DFT results

monoclinic LaYMo₂N₆ (space group Pm) by PBEsol → atomic volume 16 Å³ per atom
trigonal Al₃PAs₂ (space group P3m1) by GFN1-xTB (tight binding) → atomic volume 22 Å³ per atom
tetragonal MgCu₂VTe₄ (space group I4̄2m) by r2SCAN+rVV10 → atomic volume 28 Å³ per atom
pyrite-type tin(IV) oxide by r2SCAN → atomic volume 11 Å³ per atom [lab value: SnO2 (P42/mnm): volume 11.92 Å³/atom (diffraction)]
tetragonal MgAg₂SiTe₄ (space group I4̄) by HISS → atomic volume 31 Å³ per atom
hexagonal GaAg₃ (space group P6̄m2) by MS-PBEl → atomic volume 17 Å³ per atom
Sn3Si6C (space group Imm2), +1% biaxial strain in the (001) plane by HSE12s → atomic volume 22 Å³ per atom
orthorhombic InGaP₂ (space group Cmmm), under 6 GPa by PBEsol → atomic volume 22 Å³ per atom